DFT results

MgAl2O4 spinel in Fd-3m, +1% uniaxial strain along [110]
functional: rigid-ion Morse (force field)
mean atomic volume: 9 Å^3/atom
experiment: unstrained MgAl2O4 (Fd-3m): volume = 9.45 Å³/atom (diffraction)

WFe4 in I4/mmm
functional: r2SCAN meta-GGA
mean atomic volume: 12 Å^3/atom

WMoPt2 in Pmm2
functional: DFT (PBEsol)
mean atomic volume: 15 Å^3/atom

tetragonal Be2GeTiP4 in I-4, no. 82
functional: GAM
mean atomic volume: 18 Å^3/atom

rhombohedral AlRhF6 in R-3, no. 148
functional: rev-vdW-DF2
mean atomic volume: 11 Å^3/atom

Mg3ZnZr4Bi4 in I4mm
functional: HSE06 hybrid DFT
mean atomic volume: 24 Å^3/atom

B3 beryllium sulfide, -2% uniaxial strain parallel to [110]
functional: DFT (PBEsol)
mean atomic volume: 14 Å^3/atom

stannite Cu2CdSiTe4 in I-42m, +1% biaxial strain in the (110) plane
functional: SevenNet-l3i5+D3(BJ) (machine-learned potential)
mean atomic volume: 28 Å^3/atom